Calculated properties

Crystal, Space group, System, experiment, Theory, Remark, Result
LaSc3, P-6m2, -, -, r2SCAN+SOC, -, density of states within about 0.2 eV of the Fermi level 1.579 states/eV per atom; mean Fermi velocity 2.167 10⁵ m/s
Cu4Sn2Se3STe2, P1, -, -, GGA-PBEsol, -, bulk modulus 62 GPa
WSi2C3, P3m1, -, -, GGA-PBEsol, without LO-TO splitting, top optical phonon 794 cm⁻¹
TiAg2, P4/nmm, -, -, optB88-vdW, doubtful, density of states within about 0.2 eV of the Fermi level 0.492 states/eV per atom
CsRbLi2Zn2O4, C222, -1% uniaxial strain along [001], -, MACE-MPA-0 (machine-learned potential), -, volume 15.3 Å³ per atom
Sn2SiC, P3m1, "+2% uniaxial strain along [0001], other dimensions held", -, r²SCAN, -, lowest optical phonon at the zone centre (negative if imaginary) 64.24 cm⁻¹
Nb2Ru, I4/mmm, -, -, BLYP, doubtful, "resistivity times mean free path, ρλ (along c) 10.02 10⁻¹⁶ Ω m²"
Ti2GeC, R3m, -, -, GGA-PBEsol, -, lowest optical phonon at the zone centre (negative if imaginary) 121.6 cm⁻¹
In2GaAlSe4, C2, +4.5% (001) biaxial strain, -, r²SCAN, doubtful: two programs disagree under PBEsol, lattice constant c 7.099 Å; density 4.690 g/cm³; mean distance to the nearest neighbour 2.587 Å; shortest distance from Ga to its first shell of neighbours 2.422 Å; longest distance from Ga to its first shell of neighbours 2.425 Å; strain normal to the (001) plane -7.272 %
HfTi4NbN6, P4/mmm, -, -, PET-OMAD-S (machine-learned potential), -, energy of formation -1.81 eV per atom
In3As2Sb, P31m, -, -, r²SCAN, -, lowest optical phonon at the zone centre (negative if imaginary) 37.76 cm⁻¹; mean lattice thermal conductivity at 300 K 11.74 W/(m K); lattice thermal conductivity across the c axis at 300 K 11.62 W/(m K); lattice thermal conductivity along the c axis at 300 K 11.99 W/(m K); mean lattice thermal conductivity at 300 K with a single isotope of each element 11.77 W/(m K)
ZnCdHg2S4, I-4, -, -, TASK, -, calculated band gap 1.54 eV
MgAgBr3, R-3, -, -, PBEsol+D3(BJ), -, mean electron mass 0.29 electron masses
scandium niobate, C2/m, +2.4% (001) biaxial strain, -, HSE, -, lattice constant a 13.16 Å; lattice constant b 3.983 Å; lattice constant c 6.752 Å; density 3.971 g/cm³; mean distance to the nearest neighbour 1.938 Å; shortest distance from Nb to its first shell of neighbours 1.790 Å
MgCrO4, Cmcm, on the lattice of MgMoO4, -, GGA-PBEsol, -, calculated band gap 2.24 eV
Rb2LiBi, Cmcm, +2% (001) biaxial strain, -, r²SCAN, -, volume 42.6 Å³ per atom
SnSi3Ge6, Cm, -, -, DD-PBE0, -, calculated smallest direct gap 0.808 eV
fluorite-type nickel disilicide, -, uniaxial strain ∥ [110]: +1%, unstrained NiSi2 (Fm-3m): plasma energy = 4.6 eV (Drude fit to optical constants), GGA-PBEsol, -, "density of states within about 0.2 eV of the Fermi level 0.298 states/eV per atom; mean Fermi velocity 6.550 10⁵ m/s; Drude plasma energy (mean over directions) 5.547 eV; resistivity times mean free path, ρλ (mean over directions) 12.80 10⁻¹⁶ Ω m²; energy relative to the unstrained cell 0.460 meV/atom; uniaxial stress, positive in tension 1.348 GPa"
LaIrAs, I41md, -1% (100) biaxial strain, -, PET-MAD-S 1.6 (machine-learned potential), -, volume 21.9 Å³ per atom
B3 beryllium telluride, -, uniaxial strain ∥ [110]: -2.25%, -, r²SCAN, -, "energy relative to the unstrained cell 4.073 meV/atom; uniaxial stress, positive in tension -2.586 GPa"
RbKNaP, P63mc, -, -, HISS, -, calculated smallest direct gap 1.180 eV
NbOsSb, F-43m, -, -, PET-OMat-S (machine-learned potential), without LO-TO splitting, top optical phonon 192 cm⁻¹
AlB4N5, I-4, P = 2 GPa, -, r²SCAN, without LO-TO splitting, top optical phonon 1055 cm⁻¹
PbSTe, P63mc, with the lattice vectors of SnSTe, -, rev-vdW-DF2, -, lowest optical phonon at the zone centre (negative if imaginary) -37.84 cm⁻¹
Ca2N2F, C2/c, +1% biaxial strain in the (001) plane, -, r²SCAN, -, lattice constant a 12.61 Å; lattice constant b 4.110 Å; lattice constant c 6.105 Å; density 2.820 g/cm³; mean distance to the nearest neighbour 1.918 Å; shortest distance from N to its first shell of neighbours 1.329 Å
Ta4C3Si, Pmm2, -, -, HSE, -, volume 12.9 Å³ per atom
MnCr2Se4, P-1, -1% (001) biaxial strain, -, HISS, doubtful, calculated band gap 1.77 eV
H3S2, P1, -, -, HSE06+D3, -, longest distance from S to its first shell of neighbours 1.351 Å
magnesium cyanamide, Pnma, P = 6 GPa, -, optB86b-vdW, -, calculated smallest direct gap 4.403 eV
KInSi2O6, C2/c, -, -, PBEsol+D3, doubtful, hole mass (harmonic mean over directions) 3.016 m_e
ScAl3N4, Pm, +1% (100) biaxial strain, -, DD-RSH-CAM, -, calculated band gap 5.31 eV
MgCdGe2As4, I-4, -, -, SCAN, -, hole mass (harmonic mean over directions) 0.118 m_e